Compound & Space group & System & Method & Computed largest E$_{g}$ near the Fermi energy [eV] & Computed highest occupied to lowest unoccupied eigenvalue gap [eV] & measured \\
\hline
tetragonal ordered Zr$_{0.5}$Ti$_{0.5}$O$_{2}$ & I-4m2 & Hf$_\text{Zr}$, 1-in-5 replacement & GLLB-SC & 4.332 & 4.332 & undoped Zr0.5Ti0.5O2 (alloy, Pbcn): band gap = 3.65 eV (diffuse reflectance at room temperature) \\